With r2SCAN, we obtain for the radium selenide RaSe$_{2}$ in C2/c (at the lattice parameters of RaS$_{2}$) (remark: doubtful) an ε$_{s}$ of 11.
Calculations on iron monoaluminide (FeAl) in Imma (biaxial ε$_{∥}$ = +3%, (001) plane) with r²SCAN+SOC yield a density of electronic states g(E) within roughly 0.2 eV on either side of the Fermi level of 0.543 states/eV per atom, a largest local spin magnetic moment μ$_{spin}$ of 2.468 μB and a maximum absolute site-resolved orbital moment m$_{orb}$ of 0.053 μB. In experiments on unstrained FeAl (Pm-3m), the ordered moment is 0 μB (for Fe).
Calculations on the manganese iron boride Mn$_{2}$FeB$_{2}$ in Cmmm with vdW-DF-cx (remark: doubtful: it includes the strain energy of another functional's geometry) yield an E$_{form}$ of -0.4 eV per atom.
With r2SCAN, we obtain for AlB$_{2}$P$_{2}$As in I-4m2 (biaxial ε$_{∥}$ = -1%, (001) plane) a ΔE vs. the undeformed cell of 2.504 meV/atom and a mean in-plane stress (negative in compression) of -2.628 GPa.
With PBEsol, we obtain for Fr$_{2}$NbSeICl$_{4}$ in I4mm a bulk elastic modulus of 10 GPa.
With LDA (VWN), we obtain for RuRh4Co5 in P4/mmm a theoretical E$_{g}$ of 0.0 eV.
With PBEsol, we obtain for the Rh-Ir compound Rh$_{3}$Ir in Pm-3m ([001] axis strained by +3%, remaining dimensions unchanged) (remark: without LO-TO splitting) a maximum zone-center phonon frequency (no LO-TO splitting) of 218 cm^-1.
With HSE06, we obtain for AgGaCl$_{3}$Br in P1 (uniaxial strain ε = +2% along [100]) (remark: without LO-TO splitting) a maximum zone-center phonon frequency (no LO-TO splitting) of 360 cm^-1.
Calculations on Zr2TiAu in P4/mmm with HISS (remark: without LO-TO splitting) yield a maximum zone-center phonon frequency (no LO-TO splitting) of 244 cm^-1.
With rVV10, we obtain for the tungsten titanium molybdenum sulfide W$_{2}$TiMoS$_{8}$ in Pmm2 a density of electronic states g(E) within roughly 0.4 eV on either side of the Fermi level of 0.306 states/eV per atom, a shear modulus (VRH average) of 32.28 GPa, an E$_{Hill}$ of 81.39 GPa and a ν$_{VRH}$ of 0.261.
Calculations on RbK2LaBr6 in #146 with r2SCAN yield a lattice parameter along the a axis of 8.217 Å, a lattice parameter c of 21.43 Å, a mass per unit volume of 3.109 g/cc and a ⟨d$_{NN}$⟩ of 3.062 Å.
With PBEsol, we obtain for the Mn-Fe-In-Ga compound MnFeInGa in Pmmm (-3% biaxial (010) strain at constant perpendicular cell length) a lowest Γ-point phonon frequency excluding acoustic modes (imaginary reported as negative) of 124.4 cm^-1.
Calculations on AgBiOSe in P4/nmm (+3% biaxial (110) strain at constant perpendicular cell length) with LDA (remark: doubtful: the gap is so narrow that the bands may be crossed or inverted) yield a theoretical E$_{g}$ of 0.1 eV. In the lab, unstrained AgBiOSe (P4/nmm) shows a band gap of 0.96 eV (powder, optical characterization).
Calculations on AuHg2InTe4 in I-42m with LDA yield an E$_{form}$ of -0.1 eV per atom.
Calculations on La$_{3}$HF$_{2}$Cl$_{6}$ in Cm with vdW-DF2 yield an E$_{form}$ of -2.9 eV per atom.
Calculations on K$_{3}$NaN$_{4}$Cl$_{2}$ in Cm with LDA yield a cell volume per atom of 20 Å³/atom.
Calculations on iridium sesquioxide (Ir$_{2}$O$_{3}$) in R-3c with r2SCAN yield a cell volume per atom of 11 Å³/atom.
With PBEsol, we obtain for AlBAsSb in Pmm2 a lowest Γ-point phonon frequency excluding acoustic modes (imaginary reported as negative) of 66.69 cm^-1.
Calculations on Cd2Mg5Te7 in R3m with HSE06 yield a theoretical direct gap E$_{g}$,dir of 2.521 eV.
With r2SCAN, we obtain for the yttrium hafnium arsenide Y$_{2}$HfAs$_{3}$ in P-3m1 a 300 K lattice-scattering resistivity in the basal plane of 22.32 μΩ cm, a ρ$_{ph}$(300 K) along c of 40.06 μΩ cm, an EPC constant λ of 0.265 and an electronic MFP λ$_{e}$ (T = 300 K) of 9.501 nm.
With r2SCAN, we obtain for the nickel copper telluride NiCuTe in F-43m (biaxial ε$_{∥}$ = -2%, (001) plane) a cell volume per atom of 16 Å³/atom.
Calculations on the Cu-Pd-Au compound CuPdAu$_{7}$ in P312 with r2SCAN yield a theoretical E$_{g}$ of 0.0 eV.
With PET-MAD-S 1.6+D3(BJ) (machine-learned potential), we obtain for Al$_{3}$NAs$_{2}$ in I-4m2 a cell volume per atom of 18 Å³/atom.
Calculations on lithium aluminum disulfide (LiAlS$_{2}$) in P-4m2 with PET-OMAD-S (machine-learned potential) yield a lowest Γ-point phonon frequency excluding acoustic modes (imaginary reported as negative) of 132.2 cm^-1.
Calculations on chalcopyrite AIS with HSE06 yield a theoretical E$_{g}$ of 1.6 eV. In the lab, AgInS2 (I-42d) shows a band gap of 1.87 eV (tetragonal chalcopyrite).
With r²SCAN+D4+SOC, we obtain for Fr2CsK3Cl6 in C2/m a conduction-band effective mass of 0.42 m_0.
With HSE06, we obtain for La2Zr2O7 in C2/m a theoretical direct gap E$_{g}$,dir of 5.765 eV.
Calculations on the rhodium copper germanide Rh$_{2}$CuGe in Fm-3m with r2SCAN yield a density of electronic states g(E) within roughly 0.2 eV on either side of the Fermi level of 0.371 states/eV per atom, an avg. Fermi velocity v$_{F}$ of 5.449 10⁵ m/s, a free-carrier plasma energy averaged over all directions of 5.338 eV and an orientation-averaged ρλ product of 12.25 10⁻¹⁶ Ω m².
With PET-OMAD-S (machine-learned potential), we obtain for ordered Ga$_{0.4}$Al$_{0.6}$Sb in Imm2 (remark: without LO-TO splitting) a maximum zone-center phonon frequency (no LO-TO splitting) of 322 cm^-1.
Calculations on the beryllium cadmium zinc telluride BeCd$_{2}$ZnTe$_{4}$ in R3m with r2SCAN yield an E$_{form}$ of -0.5 eV per atom.
Calculations on the lithium iron titanium oxide LiFeTi$_{2}$O$_{6}$ in R3 with MACE-MPA-0 (machine-learned potential) (remark: not the ground state; without LO-TO splitting) yield a maximum zone-center phonon frequency (no LO-TO splitting) of 700 cm^-1.
With PET-OMat-S (machine-learned potential), we obtain for HfAu3S4 in P-43m a polycrystalline longitudinal elastic wave velocity v$_{l}$ of 2.762 km/s, a shear sound speed (polycrystalline) of 1.533 km/s and a Debye temperature (elastic) of 169.3 K.